First-principles data

When AlGaPAs [P-4m2] (2 + 2 superlattice) is calculated with GFN1-xTB (tight binding), the cell volume per atom is 22.2 Å^3/atom. When Ni2GeSi [P21] is calculated with GGA-PBE, the ΔEf is -0.27 eV atom⁻¹. When TaInSeS [Pmm2] (3 + 3 superlattice) is calculated with AM05, the density of states within about 0.4 eV of the Fermi energy is 0.382 states/eV per atom. When CsK3Hg4Sb4 [P2/m] is calculated with GGA-PBE, the ΔEf is -0.37 eV atom⁻¹. When AsSI [Pnma] is calculated with r2SCAN+D3(BJ), the ΔEf is -0.33 eV atom⁻¹. We ran GGA-PBE on Co2Cu2AlGaAs2 [Pm] (1 + 1 superlattice) and found that its cell volume per atom is 14.1 Å^3/atom. When Sn2SeS3 [C2] is calculated with GLLB-SC, the computed bandgap is 3.22 eV. We ran r²SCAN on a sheet of SnS2 (two layers, parallel, S over S) and found that its ionisation energy is 7.05 eV. When a two-dimensional (2D) nanosheet of ScBiSe2Te (parallel bilayer, Te-on-Sc stacking) is calculated with HSE, the computed Eg^dir is 0.782 eV. We ran rSCAN on GeSi2 [I41/amd] and found that its elastic constant C44 is 78.53 GPa, its Poisson's ratio (Voigt–Reuss–Hill average) is 0.205, its Vickers hardness predicted by an empirical model is 9.919 GPa, its longitudinal wave velocity of the polycrystalline aggregate is 7.211 km s⁻¹, its transverse wave speed cT in a polycrystalline solid is 4.393 km s⁻¹ and its θD from elastic constants is 524.1 K. When chalcopyrite AgAlSe2 [I-42d] is calculated with GGA-PBE, the hole effective mass mh* harmonically averaged over directions is 0.368 m0. When NaLiAl2S4 [P3m1] ((1+1) SL) is calculated with GGA-PBE, the cell volume per atom is 22.0 Å^3/atom. We ran r²SCAN on a sheet of NbS2 (two layers, parallel, S over S) and found that its density of states within about 0.2 eV of the Fermi energy is 0.827 states/eV per atom. We ran DFT-LDA on a two-dimensional (2D) nanosheet of HfSTe (parallel bilayer, Te-on-S stacking) and found that its density of states within about 0.2 eV of the Fermi energy is 0.258 states/eV per atom and its binding energy per unit area between the two layers is 0.100 J/m^2. When La2SbF2Br [P4mm] is calculated with SevenNet-0 (machine-learned potential) (remark: doubtful: it relaxed to a cell whose proportions differ from the given one's by over 8%), the ΔEf is -2.61 eV atom⁻¹. We ran GGA-PBEsol on a two-dimensional (2D) nanosheet of CoCl2 (bilayer, one layer rotated by 180°, Cl over deeper-lying Cl) and found that its ionisation energy is 5.74 eV. When NiPdGeSi [Pm] ((1+1) SL) is calculated with GGA-PBE, the ΔEf is -0.41 eV atom⁻¹. We ran HSE06@PBE on AlGaAs2 [P3m1] ((2+2) SL) and found that its computed bandgap is 1.73 eV. We ran PET-MAD-S 1.6+D3(BJ) (machine-learned potential) on a two-dimensional (2D) nanosheet of ZrSSe (parallel bilayer, S-on-Se stacking) and found that its binding energy per unit area between the two layers is 0.233 J/m^2. We ran rSCAN on a two-dimensional (2D) nanosheet of Cd2AsI (double layer, 180° relative rotation, I facing a hollow of the other layer) (remark: doubtful) and found that its EA is 4.06 eV. We ran r2SCAN+D3(BJ) on Mg3In3SiGe [Pm] ((1+1) SL) (remark: doubtful: it includes the strain energy of another functional's geometry) and found that its ΔEf is 0.03 eV atom⁻¹. We ran PBE0 on MgCdCl4 [C2/m] and found that its computed bandgap is 5.91 eV. When Zn2SeTe [P-4m2] is calculated with GGA-PBEsol, the computed bandgap is 0.94 eV. In the lab, ZnSe0.5Te0.5 (alloy, F-43m) shows a band gap of 2.3 eV. We ran HSE06@PBE on wurtzite GaAs and found that its computed bandgap is 1.25 eV. When GaAs (zincblende, F-43m) is measured, the band gap is 1.42 eV (300 K, spectroscopic ellipsometry). We ran PBE+D3(BJ) on a two-dimensional (2D) nanosheet of TiSSe (parallel bilayer, S-on-Se stacking) and found that its density of states within about 0.2 eV of the Fermi energy is 0.245 states/eV per atom and its binding energy per unit area between the two layers is 0.347 J/m^2. When a sheet of MoSe2 is calculated with DFT-LDA, the EA is 3.94 eV. We ran revPBE on HfTiGe2Si2 [P2] ((2+2) SL) and found that its cell volume per atom is 16.5 Å^3/atom. When Cs2Na2TeS [P4mm] ((1+1) SL) is calculated with rSCAN, the ΔEf is -1.20 eV atom⁻¹. We ran GGA-PBEsol on a two-dimensional (2D) nanosheet of ZrCl (parallel bilayer, Cl-on-Zr stacking) (remark: doubtful) and found that its density of states within about 0.2 eV of the Fermi energy is 0.250 states/eV per atom. We ran LDA+U on MnFeS2O8 [Amm2] ((2+2) SL) and found that its largest local spin magnetic moment μ_spin is 4.650 μB. We ran GGA-PBE on VCrMo2N4 [P-3m1] ((2+2) SL) (remark: doubtful) and found that its ΔEf is -0.61 eV atom⁻¹. We ran DFT-LDA on a two-dimensional (2D) nanosheet of B2CTe (parallel bilayer, B-on-Te stacking) (remark: doubtful) and found that its vacuum work function is 3.40 eV.